With LAK, we obtain for Pb3S2Se (space group I4/mmm) a V/N of 29 Å^3/atom.
Calculations on BaAuAs (space group #194) with PBEsol yield a ρ$_{calc}$ of 8.439 g/cm3, an average nearest-neighbor distance of 2.899 angstrom, a unit-cell edge length a of 4.536 angstrom, a lattice parameter c of 9.038 angstrom and a ⟨d⟩ from the Au site to its 3 NNs of 2.619 angstrom. In the lab, it shows a = 4.535, c = 9.027 Å (diffraction).
Calculations on CaBrCl (space group #10) ((001) in-plane biaxial strain of -2.4%) with rSCAN yield a theoretical E$_g$^dir of 5.305 eV.
Calculations on SrTiO$_3$ (space group #38) (at 6 gigapascals) with PBEsol (remark: doubtful) yield a static ε$_r$ of 316. Experimentally, SrTiO3 (Pm-3m) at ambient pressure has a static permittivity of 300 (microwave).
Calculations on Fe$_2$CoPt (space group #38) (uniaxial [001] strain of +3%, laterally clamped) with MACE-MPA-0 (machine-learned potential) yield a strain energy per atom of 9.085 meV per atom and a uniaxial stress (+ tensile, − compressive) of 7.420 GPa.
Calculations on MgMnO$_2$ (space group #166) with PBE (remark: not the ground state) yield a net magnetic moment μ of 1.2 μ_B/atom.
Calculations on an isolated sheet of MoSe$_2$ with SevenNet-0+D3(BJ) (machine-learned potential) yield a wavenumber of the lowest-lying optical phonon at the Brillouin zone centre (negative if imaginary) of 125.8 cm-1.
Calculations on H$_2$NiSO$_5$ (space group #15) with PBE yield a distance from sulfur to the closest atom in its first coordination shell of 1.479 angstrom and a first-shell S bond distance (max.) of 1.507 angstrom.
With RPBE, we obtain for CaCrO$_4$ (space group #141) a V/N of 15 Å^3/atom. Experimentally, it has a volume of 13.89 Å³/atom (diffraction).
Calculations on LiIO3 (space group P63) (-2% biaxial strain in the (0001) plane) with PBE yield a theoretical E$_g$^dir of 3.655 eV.
With r2SCAN, we obtain for Mn$_2$ZnO$_3$ (space group #71) a largest atomic spin magnetic moment of 4.480 Bohr magnetons.
With GFN1-xTB (tight binding), we obtain for PbGe$_7$ (space group #25) a wavenumber of the lowest-lying optical phonon at the Brillouin zone centre (negative if imaginary) of 31.72 cm-1.
With PBE+D3(BJ), we obtain for Cd$_2$SSe (space group #156) a V/N of 27 Å^3/atom.
Calculations on rhombohedral perovskite LaAlO$_3$ ((11-20) in-plane biaxial strain of +3%) with PBEsol yield a theoretical E$_g$^dir of 3.341 eV. Measurements on unstrained LaAlO3 (R-3c) find a band gap of 5.6 eV (single crystal, optical measurement).
With LDA, we obtain for hcp Al a bulk modulus B of 77 GPa. Experimentally, Al (Fm-3m) has a bulk modulus of 76 GPa (polycrystal, average value).
With PBE, we obtain for KGaF4 (space group I-4m2) a harmonic average of the effective mass of holes over crystal directions of 4.297 m_e, a G$_{Hill}$ of 7.45 GPa, an aggregate Young's modulus Y (VRH) of 19.65 GPa, an elastic constant C$_{11}$ of 36.09 GPa and an elastic constant C$_{12}$ of 18.89 GPa.
Calculations on CdZnS$_2$ (space group #115) (-3% axial strain in the [100] direction) with PBE yield a strain energy per atom of 4.661 meV per atom and a uniaxial stress (+ tensile, − compressive) of -2.046 GPa.
Calculations on MoZrCrN$_3$ (space group #156) with MACE-MPA-0 (machine-learned potential) (remark: not the ground state) yield a G$_{Hill}$ of 73.35 GPa, an aggregate Young's modulus Y (VRH) of 198.2 GPa, an elastic constant C$_{11}$ of 330.9 GPa, an elastic constant C$_{12}$ of 163.4 GPa, an elastic constant C$_{13}$ of 175.1 GPa and an elastic constant C$_{33}$ of 303.3 GPa.
Calculations on TiSiC$_2$ (space group #186) with mBJ yield a harmonic average of the effective mass of holes over crystal directions of 0.655 m_e.
Calculations on Sr$_4$Ni$_7$Sn$_9$ (space group #115) with PBE yield a largest atomic spin magnetic moment of 0.000 Bohr magnetons.
Calculations on TiNiSi$_4$ (space group #13) with MACE-MPA-0 (machine-learned potential) yield a ΔH$_f$ of -0.3 eV per atom.
Calculations on Lu2TaNbO8 (space group P2) with MACE-MPA-0+D3(BJ) (machine-learned potential) yield a G$_{Hill}$ of 64.84 GPa, an aggregate Young's modulus Y (VRH) of 170.4 GPa, a Poisson's ratio ν$_H$ in the Hill approximation of 0.314, a polycrystalline P-wave velocity of 5.209 km s⁻¹, a v$_t$ (polycrystal) of 2.710 km s⁻¹ and a θ$_D$ from the mean sound velocity of 396.8 K.
With PBEsol, we obtain for YTaO$_4$ (space group #115) (at 12 gigapascals) a V/N of 11 Å^3/atom. When YTaO4 (P2/c) at ambient pressure is measured, the volume is 12.21 Å³/atom (diffraction).
Calculations on high-temperature tetragonal NbPO$_5$ with PET-OMat-S (machine-learned potential) yield a wavenumber of the lowest-lying optical phonon at the Brillouin zone centre (negative if imaginary) of -27.63 cm-1.
With PBE, we obtain for LaLuO$_3$ (space group #11) ((001) in-plane biaxial strain of +2%) a theoretical bandgap energy of 4.0 eV. When unstrained LaLuO3 (perovskite, Pnma) is measured, the optical gap is 5.6 eV.
Calculations on β-Ge3N4 (space group P63/m) with LAK yield a conduction-band effective mass of 0.25 m_e.
Calculations on PdAg3Au2Sn2 (space group Pm) with PBE yield a ΔH$_f$ of -0.1 eV per atom.
Calculations on an isolated sheet of YCl$_3$ (ε$_{biax}$ = -1.5% in plane) with HSE06@PBE yield a CBM depth below vacuum of 2.7 eV.
Calculations on InAl$_3$Sb$_4$ (space group #25) ((100) in-plane biaxial strain of -2.25%) with PBE yield a strain energy per atom of 9.771 meV per atom and a mean in-plane stress σ$_∥$ (positive = tensile) of -2.225 GPa.
Calculations on CoNi$_3$SiPb$_3$ (space group #6) with PBEsol yield a ρ$_{calc}$ of 10.97 g/cm3, an average nearest-neighbor distance of 2.411 angstrom, a unit-cell edge length a of 6.036 angstrom, a b lattice parameter of 3.536 angstrom, a lattice parameter c of 6.277 angstrom and a β (conventional cell) of 92.05 deg.
Calculations on MgCd$_2$Te$_3$ (space group #156) ((0001) plane strained biaxially by +2%, remaining dimensions unchanged) with PBEsol+D3 yield a theoretical E$_g$^dir of 0.902 eV.
Calculations on CsNaHI (space group P4mm) with WC (remark: doubtful) yield a harmonic average of the effective mass of holes over crystal directions of 1.701 m_e.